ZrSiN2O (Cc) / r2SCAN0 / calculated E_gap: 5.73 eV
tetragonal CsSnBrICl (P4/mmm), 2 + 2 superlattice / HSE06 / calculated E_gap: 0.35 eV
Y2Ir2MgAl (Pmma), 1 + 1 superlattice / r2SCAN+rVV10 / calculated E_gap: 0.00 eV
trigonal CoRhNi2Cu2 (P3m1), 1 + 1 superlattice / r2SCAN / calculated E_gap: 0.00 eV
trigonal InGaN2 (P3m1) / RPBE / calculated E_gap: 0.16 eV; vs experiment: In0.5Ga0.5N (alloy, wurtzite, P63mc): band gap = 1.75 eV (film, 295 K, optical absorption)
monoclinic GaAlO3 (Cm) / HSE06@PBE / calculated E_gap: 5.06 eV; vs experiment: GaAlO3 (alloy, R-3c): band gap = 6.45 eV (film, XPS energy-loss onset)
monoclinic W3Mo (P2/m) / PW91 / calculated E_gap: 0.00 eV
Ta2AsP (Imm2) / rSCAN / calculated E_gap: 0.00 eV
trigonal ZrSnS4 (P3m1) / PBE0 / calculated E_gap: 2.43 eV
monoclinic MgCdPbZnTe4 (Cm), 1 + 1 superlattice / HSE06 / calculated E_gap: 2.00 eV
Pb5SnS6 (C2/m) / r2SCAN / calculated E_gap: 0.42 eV
B2AsSb (R3m) / PBEsol / calculated E_gap: 0.61 eV
rhombohedral Al2PAs (R3m) / GW (G0W0@PBE) / calculated E_gap: 2.06 eV
trigonal Cd2SeTe (P3m1) / HSE06 / calculated E_gap: 0.72 eV
SnSSe, sheet, two layers, turned 180°, S over S / HSE03 / calculated E_gap: 1.17 eV
rhombohedral LaAlO3 / GW (G0W0@PBE) / calculated E_gap: 5.83 eV; vs experiment: band gap = 5.5 eV (rhombohedral perovskite, single crystal, 300 K, VUV optical absorption)